DFT results

Compound & Space group & System & Theory & Remark & ω$_{max}$(Γ) [cm^-1] & experiment \\
\hline
B2 CdLa & - & - & SevenNet-0 (machine-learned potential) & without LO-TO splitting & 59 & - \\
TaNb$_2$TiC$_4$ & P2/m, no. 10 & +2.4% axial strain in the [010] direction & PET-MAD-S 1.6 (machine-learned potential) & without LO-TO splitting & 661 & - \\
rock-salt LaSb & Fm-3m & -1% biaxial strain in the (001) plane & PET-OMat-S (machine-learned potential) & without LO-TO splitting & 117 & - \\
aluminium nitride & P6$_3$/mmc, no. 194 & +1.5% strain along the [11$\bar{2}$0] axis, no transverse cell relaxation & PET-MAD-S 1.6 (machine-learned potential) & without LO-TO splitting & 780 & AlN (F-43m): highest zone-centre phonon 646 cm⁻¹ (film, infrared spectroscopic ellipsometry) \\
AlRhCo$_2$ & Immm, no. 71 & - & PET-OMat-S (machine-learned potential) & without LO-TO splitting & 364 & - \\
rock salt sodium hydride & - & -1.2% axial strain in the [001] direction & PBE+D3(BJ) & without LO-TO splitting & 610 & unstrained NaH (Fm-3m): highest zone-centre phonon 500.3 cm⁻¹ (powder, zone-centre TO phonon) \\
Ti$_2$CSi & Pmm2, no. 25 & - & MACE-MPA-0 (machine-learned potential) & without LO-TO splitting & 434 & - \\
wurtzite-derived zinc silicon nitride & - & +1% equibiaxial strain in (010) & PBE & without LO-TO splitting & 894 & - \\
germanium(IV) selenide & - & two-dimensional (2D) nanosheet & CHGNet 0.3.0 (machine-learned potential) & without LO-TO splitting & 186 & - \\
Na3MgYSe4 & P-43m & - & PBE & without LO-TO splitting & 274 & - \\
zirconium nitride bromide & - & two-dimensional (2D) nanosheet & PET-OMat-S (machine-learned potential) & without LO-TO splitting & 620 & - \\
CsCl-type RuHf & - & - & revPBE & without LO-TO splitting & 160 & - \\
γ-cuprous bromide & - & (111) in-plane biaxial strain of +2%, no out-of-plane cell relaxation & GFN1-xTB (tight binding) & without LO-TO splitting & 156 & unstrained CuBr (F-43m): highest zone-centre phonon 138 cm⁻¹ (single crystal, 80 K, Raman) \\
K2S3 & Cmc21 & +3% biaxial strain in the (001) plane & PBEsol & without LO-TO splitting & 448 & - \\
chromium difluoride & P2$_1$/c, no. 14 & -1.2% equibiaxial strain in (100) & CHGNet 0.3.0+D3(BJ) (machine-learned potential) & without LO-TO splitting & 351 & - \\
Zr$_4$HfO$_{10}$ & I4/m, no. 87 & (100) in-plane biaxial strain of +1.5%, no out-of-plane cell relaxation & PBE & without LO-TO splitting & 618 & - \\
Li$_4$NBr & P$\bar{4}$3m, no. 215 & - & PBEsol & without LO-TO splitting & 733 & - \\
In$_4$P$_3$As & I$\bar{4}$2m, no. 121 & - & GFN1-xTB (tight binding) & without LO-TO splitting & 342 & - \\
CoKO$_2$ & I$\bar{4}$2d, no. 122 & - & PET-OMat-S (machine-learned potential) & without LO-TO splitting & 618 & - \\
TaScBa$_2$O$_6$ & Pmm2, no. 25 & - & PBEsol & without LO-TO splitting & 750 & - \\
BaScO2I & Cmcm & - & PBEsol & without LO-TO splitting & 624 & - \\
Zn$_2$NaKF$_6$ & Fm$\bar{3}$m, no. 225 & - & PBE & without LO-TO splitting & 519 & - \\
GaInO$_3$ & R3c, no. 161 & - & PBEsol & without LO-TO splitting & 626 & - \\
YBi2 & Cmce & - & PBEsol & without LO-TO splitting & 138 & - \\